DFT results

PBE+D3 predicts that Ga4TeSe2S [R3m] (-2.4% biaxial strain in the (0001) plane) has a calculated minimum vertical band gap of 0.606 eV.
DFT-PBE predicts that GeSn5N8 [R-3m] (remark: doubtful: the gap is so narrow that the bands may be crossed or inverted) has a calculated minimum vertical band gap of 0.077 eV.
GW (G0W0 from PBE) gives SiGe [P-6m2] (-1.5% biaxial strain in the (10-10) plane) a calculated minimum vertical band gap of 0.962 eV.
DFT (LDA) predicts that germanium difluoride [Pnma] has a calculated minimum vertical band gap of 3.861 eV.
PBE0 predicts that YSc₂InN₄ [C2/m] has a calculated minimum vertical band gap of 3.010 eV.
GFN1-xTB (tight binding) predicts that ordered W₀.₅Mo₀.₅S₂ [P-6m2] (+1% [11-20] uniaxial strain) (remark: doubtful: it relaxed to a cell whose proportions differ from the given one's by over 8%) has a calculated minimum vertical band gap of 1.077 eV. Experiment gives unstrained W0.5Mo0.5S2 (alloy, P63/mmc) a smallest direct gap of 1.92 eV (80 K, reflectance).
DFT-PBEsol gives dolomite-type BaB₂TiO₆ [R-3] (+2% [0001] uniaxial strain) a calculated minimum vertical band gap of 2.669 eV.
GLLB-SC predicts that SiPCl [P1] (-0.8% [001] uniaxial strain) has a calculated minimum vertical band gap of 1.800 eV.